First-principles data

r²SCAN predicts that hexagonal OTi (P-62m) (-1.6% biaxial strain in the (10-10) plane) has a volume of 10.0 Å³ per atom. In experiments on unstrained OTi (Fm-3m), the volume is 9.89 Å³/atom (diffraction).
GGA-PBEsol predicts that monoclinic C₃MoNbW (Cm) has a resistivity at 300 K of 23.7 μΩ cm.
GGA-PBEsol gives tetragonal AlO₂Rb (I-42d) a bulk modulus of 73 GPa.
r²SCAN predicts that trigonal IrNaSe₂ (P-3m1) has a mean lattice thermal conductivity at 300 K of 9.661 W/(m K), a lattice thermal conductivity across the c axis at 300 K of 13.71 W/(m K), a lattice thermal conductivity along the c axis at 300 K of 1.552 W/(m K) and a mean lattice thermal conductivity at 300 K with a single isotope of each element of 9.825 W/(m K).
PET-OMAD-S (machine-learned potential) gives Ca2Cu2SiGe (P-6m2) a shear modulus (Hill average) of 27.55 GPa, a Young's modulus (Hill average) of 71.88 GPa, an elastic constant C11 of 123.3 GPa, an elastic constant C12 of 71.15 GPa, an elastic constant C13 of 39.81 GPa and an elastic constant C33 of 60.23 GPa.
HSE gives HfTiNiW3 (R3m) a density of states within about 0.4 eV of the Fermi level of 0.773 states/eV per atom, a shear modulus (Hill average) of 71.56 GPa, a Young's modulus (Hill average) of 193.6 GPa, a highest zone-centre vibration of the computed cell of 307.0 cm⁻¹, an energy of mixing from HfTiNi4 and HfTiW4 in the F-43m structure of 175.0 meV/atom and a Poisson's ratio (Hill average) of 0.353.
GGA-PBEsol gives cubic Mg₃OZn (Pm-3m) a formation energy of -0.93 eV per atom.
GGA-PBEsol gives tetragonal Pb₂SSe (P4/mmm) a shear modulus (Hill average) of 30.64 GPa, a Young's modulus (Hill average) of 77.84 GPa, a highest zone-centre vibration of the computed cell of 104.5 cm⁻¹, an energy of mixing from PbSe and PbS in the Fm-3m structure of 13.16 meV/atom, a Poisson's ratio (Hill average) of 0.270 and a longitudinal speed of sound in a polycrystal of 3.481 km/s.